Hf2ZrNbS8 (space group P-42m) (at 5 GPa) was studied in DFT (PBE) (remark: doubtful), where its density of states within about 0.4 eV of the Fermi level equals 0.355 states/eV per atom. α-Bi2Te3 was studied in DFT-LDA, where its volume equals 33.2 Å³/atom. Experimentally, it has a volume of 33.87 Å³/atom (diffraction). Within DFT (PBE), hexagonal Hf2S (space group No. 194) (ε_biax = -0.5% in the (11-20) plane) is found to have a volume of 19.5 Å³/atom. Within HSEsol, an atomically thin sheet of InBiSTe2 (remark: doubtful) is found to have an electron affinity of 4.89 eV. tetragonal BaFCl (space group No. 129) was studied in SevenNet-l3i5 (machine-learned potential), where its bulk modulus equals 38 GPa. In experiments on it, the bulk modulus is 62 GPa. hexagonal TiO2 (space group No. 180) was studied in DFT (r2SCAN), where its volume equals 19.7 Å³/atom. Experimentally, TiO2 (P42/mnm) has a volume of 10.39 Å³/atom (diffraction). Li2CoCr3O8 (space group P-1) was studied in DFT (r2SCAN), where its magnetic moment equals 0.50 μB/atom. LuRe4Al8 (space group I4/mmm) (at 4 GPa) was studied in TPSS, where its density of states within about 0.4 eV of the Fermi level equals 0.357 states/eV per atom. 1T-TaSe2 (space group P-3m1) (-1.5% biaxial strain in the (0001) plane) was studied in DFT-LDA, where its calculated band gap equals 0.00 eV. Experimentally, unstrained TaSe2 (2H, P63/mmc) has a band gap of 0 eV (a metal, no gap). An atomically thin sheet of TiMoSe2Te2 was studied in MACE-MPA-0 (machine-learned potential) (remark: doubtful: it relaxed to a cell whose proportions differ from the given one's by over 8%), where its formation energy equals -0.65 eV/atom. KCuO (space group I4/mmm) (on the lattice of RbCuO) was studied in PBEsol+U, where its calculated smallest direct gap equals 1.683 eV. monoclinic GeSi2O6 (space group No. 5) (uniaxial [001] strain of +0.75%) was studied in DFT (PBEsol) (remark: doubtful), where its hole mass (harmonic mean over directions) equals 3.571 m_e. SnPb3Se3Te (space group P4mm) was studied in DFT (r2SCAN) (remark: doubtful: it includes the strain energy of another functional's geometry), where its formation energy equals -0.55 eV/atom. Within GFN1-xTB (tight binding), In2PAs (space group P3m1) (P3m1 order with 17% unlike pairs) is found to have a volume of 27.3 Å³/atom. Within DFT (r2SCAN), trigonal GeSc4Te7 (space group No. 164) (remark: doubtful: it includes the strain energy of another functional's geometry) is found to have a formation energy of -1.15 eV/atom. Within PBE+D3(BJ), TiSeS (space group P-3m1) (+1.6% uniaxial strain along [11-20]) is found to have a density of states within about 0.2 eV of the Fermi level of 0.272 states/eV per atom, an energy relative to the unstrained cell of 1.789 meV/atom and a uniaxial stress, positive in tension of 1.916 GPa.